Computed values

Task: estimate the DFT (r2SCAN) result for zinc-blende SiGe (+0.5% equibiaxial strain in (111)).
Answer: lattice parameter along the a axis 5.559 Å, calculated density 3.894 g/cm³, mean distance to the closest neighbouring atom 2.401 Å, shortest Ge nearest-neighbour distance 2.401 Å, longest center-to-vertex distance in the Ge coordination polyhedron 2.409 Å and ε_zz (z normal to the (111) plane) -0.170 %

Q: What does DFT (r2SCAN) give for Al3InAs4 (space group P-43m) (P = 6 GPa)?
A: The lattice parameter along the a axis is 5.642 Å, the calculated density is 4.580 g/cm³, the mean distance to the closest neighbouring atom is 2.427 Å, the shortest Al nearest-neighbour distance is 2.409 Å, the longest center-to-vertex distance in the Al coordination polyhedron is 2.409 Å and the ΔV/V_0 is -6.970 %.

Task: estimate the DFT (r2SCAN) result for In2Al5P7 (space group R3m).
Answer: lattice parameter along the a axis 3.957 Å, length of lattice vector c 68.00 Å, calculated density 3.142 g/cm³ and mean distance to the closest neighbouring atom 2.389 Å

Q: What does DFT (r2SCAN) give for Cu2CdSnS2Se2 (space group Fmm2)?
A: The lattice parameter along the a axis is 8.071 Å, the lattice parameter b is 8.078 Å, the length of lattice vector c is 11.20 Å, the calculated density is 5.280 g/cm³ and the mean distance to the closest neighbouring atom is 2.387 Å.

Q: What does DFT-PBEsol give for CeZrPd2Sb2 (space group C2/m)?
A: The lattice parameter along the a axis is 7.887 Å, the lattice parameter b is 4.555 Å, the length of lattice vector c is 7.048 Å, the calculated density is 9.019 g/cm³, the mean distance to the closest neighbouring atom is 2.799 Å and the lattice parameter β (conventional cell) is 90.02 deg.

Q: What does DFT (r2SCAN) give for ZrSc2Pt3Pd3In3 (space group Imm2) (+2% equibiaxial strain in (100))?
A: The lattice parameter along the a axis is 4.547 Å, the lattice parameter b is 14.20 Å, the length of lattice vector c is 6.683 Å, the calculated density is 11.01 g/cm³, the mean distance to the closest neighbouring atom is 2.815 Å and the shortest Pt nearest-neighbour distance is 2.796 Å.

Task: estimate the DFT (r2SCAN) result for InGaN2 (space group P3m1).
Answer: lattice parameter along the a axis 3.365 Å, length of lattice vector c 5.510 Å, calculated density 6.532 g/cm³, mean distance to the closest neighbouring atom 1.998 Å, shortest Ga nearest-neighbour distance 1.927 Å and longest center-to-vertex distance in the Ga coordination polyhedron 2.030 Å

Q: What does DFT (r2SCAN) give for CdAl4As4S (space group R3m)?
A: The lattice parameter along the a axis is 4.028 Å, the length of lattice vector c is 49.66 Å, the calculated density is 3.941 g/cm³, the mean distance to the closest neighbouring atom is 2.432 Å, the shortest Cd nearest-neighbour distance is 2.576 Å and the longest center-to-vertex distance in the Cd coordination polyhedron is 2.584 Å.

As measured, unstrained BaCN2 (orthorhombic, Pn21a or Pnma) has a density of 3.11 g/cm³ (single crystal, X-ray density, X-ray diffraction).
Q: What does hybrid DFT (HSE06) give for BaCN2 (space group R-3m) (-1% equibiaxial strain in (0001))?
A: The lattice parameter along the a axis is 4.254 Å, the length of lattice vector c is 15.44 Å, the calculated density is 3.650 g/cm³, the mean distance to the closest neighbouring atom is 1.622 Å, the shortest C nearest-neighbour distance is 1.229 Å and the longest center-to-vertex distance in the C coordination polyhedron is 1.229 Å.

Q: What does DFT (r2SCAN) give for LaLuAg2Cu2Zn6 (space group Imm2) (+0.8% equibiaxial strain in (010))?
A: The lattice parameter along the a axis is 5.266 Å, the lattice parameter b is 8.556 Å, the length of lattice vector c is 9.261 Å, the calculated density is 8.349 g/cm³, the mean distance to the closest neighbouring atom is 2.652 Å and the shortest Lu nearest-neighbour distance is 2.958 Å.

Task: estimate the hybrid DFT (HSE06) result for CsCdTlCl6 (space group P312).
Answer: lattice parameter along the a axis 6.857 Å, length of lattice vector c 7.797 Å, calculated density 3.464 g/cm³ and mean distance to the closest neighbouring atom 2.710 Å

In experiments on V2MoO8 (Cmm2), a = 3.62, b = 19.4, c = 4.13 Å (diffraction, on the paper's own axes).
Task: estimate the DFT (r2SCAN) result for V2MoO8 (space group Cmm2) (uniaxial strain ∥ [001]: +1%).
Answer: lattice parameter along the a axis 3.637 Å, lattice parameter b 19.12 Å, length of lattice vector c 4.186 Å, calculated density 3.716 g/cm³, mean distance to the closest neighbouring atom 1.718 Å and shortest V nearest-neighbour distance 1.579 Å

Q: What does DFT (r2SCAN) give for InAlN2 (space group P3m1) (-1.5% uniaxial strain along [0001])?
A: The lattice parameter along the a axis is 3.330 Å, the length of lattice vector c is 10.71 Å, the calculated density is 5.484 g/cm³, the mean distance to the closest neighbouring atom is 1.963 Å, the shortest In nearest-neighbour distance is 2.087 Å and the longest center-to-vertex distance in the In coordination polyhedron is 2.182 Å.

Q: What does hybrid DFT (HSE06) give for LiScSn2O6 (space group R3) (uniaxial strain ∥ [0001]: +2.4%)?
A: The lattice parameter along the a axis is 5.262 Å, the length of lattice vector c is 14.46 Å, the calculated density is 5.534 g/cm³, the mean distance to the closest neighbouring atom is 2.040 Å, the shortest Li nearest-neighbour distance is 2.041 Å and the longest center-to-vertex distance in the Li coordination polyhedron is 2.041 Å.

Task: estimate the DFT (r2SCAN) result for CuAu-ordered InGaP2 (uniaxial strain ∥ [001]: +0.5%).
Answer: lattice parameter along the a axis 3.995 Å, length of lattice vector c 5.742 Å, calculated density 4.467 g/cm³, mean distance to the closest neighbouring atom 2.426 Å, shortest Ga nearest-neighbour distance 2.391 Å and longest center-to-vertex distance in the Ga coordination polyhedron 2.391 Å

Task: estimate the r²SCAN+D3(BJ) result for ReSSe (space group P3m1) (remark: doubtful: two programs disagree under rVV10).
Answer: lattice parameter along the a axis 3.294 Å and length of lattice vector c 24.49 Å

Q: What does hybrid DFT (HSE06) give for GaAl3Sb3As (space group Pmm2) (-1.5% equibiaxial strain in (100))?
A: The lattice parameter along the a axis is 4.320 Å, the lattice parameter b is 8.433 Å, the length of lattice vector c is 5.939 Å, the calculated density is 4.535 g/cm³, the mean distance to the closest neighbouring atom is 2.551 Å and the shortest As nearest-neighbour distance is 2.456 Å.

Q: What does DFT (r2SCAN) give for SnCSi (space group Imm2) (+2.4% biaxial strain in the (001) plane)?
A: The lattice parameter along the a axis is 3.609 Å, the lattice parameter b is 3.781 Å, the length of lattice vector c is 15.48 Å, the calculated density is 4.995 g/cm³, the mean distance to the closest neighbouring atom is 2.174 Å and the shortest C nearest-neighbour distance is 2.049 Å.

Q: What does DFT (r2SCAN) give for Ba3SrNb2O9 (space group P-3m1) (+1.2% equibiaxial strain in (0001))?
A: The lattice parameter along the a axis is 6.029 Å, the length of lattice vector c is 7.531 Å, the calculated density is 5.809 g/cm³, the mean distance to the closest neighbouring atom is 2.181 Å, the shortest Nb nearest-neighbour distance is 1.897 Å and the longest center-to-vertex distance in the Nb coordination polyhedron is 1.897 Å.

Q: What does DFT (r2SCAN) give for HfNi2Si2 (space group I4/mmm) (at 10 GPa)?
A: The lattice parameter along the a axis is 3.656 Å, the length of lattice vector c is 9.520 Å, the calculated density is 9.191 g/cm³, the mean distance to the closest neighbouring atom is 2.336 Å, the shortest Hf nearest-neighbour distance is 2.821 Å and the longest center-to-vertex distance in the Hf coordination polyhedron is 3.001 Å.

Q: What does DFT (r2SCAN) give for Nb2Pd (space group I4/mcm) (-2.4% equibiaxial strain in (001))?
A: The lattice parameter along the a axis is 6.220 Å, the length of lattice vector c is 5.249 Å, the calculated density is 9.558 g/cm³, the mean distance to the closest neighbouring atom is 2.618 Å, the shortest Pd nearest-neighbour distance is 2.625 Å and the longest center-to-vertex distance in the Pd coordination polyhedron is 2.712 Å.

Task: estimate the DFT (r2SCAN) result for Cu3Al (space group Pmm2).
Answer: lattice parameter along the a axis 2.724 Å, lattice parameter b 4.151 Å, length of lattice vector c 4.295 Å, calculated density 7.441 g/cm³ and mean distance to the closest neighbouring atom 2.534 Å

Q: What does r²SCAN+rVV10 give for CoTeI (space group Pmmn)?
A: The lattice parameter along the a axis is 3.772 Å, the lattice parameter b is 5.054 Å, the length of lattice vector c is 8.270 Å, the calculated density is 6.604 g/cm³, the mean distance to the closest neighbouring atom is 2.549 Å and the shortest I nearest-neighbour distance is 2.590 Å.

Q: What does hybrid DFT (HSE06) give for MgZn3S2Te2 (space group C2)?
A: The lattice parameter along the a axis is 12.97 Å, the lattice parameter b is 5.847 Å, the length of lattice vector c is 5.869 Å, the calculated density is 4.488 g/cm³, the mean distance to the closest neighbouring atom is 2.455 Å and the lattice parameter β (conventional cell) is 116.2 deg.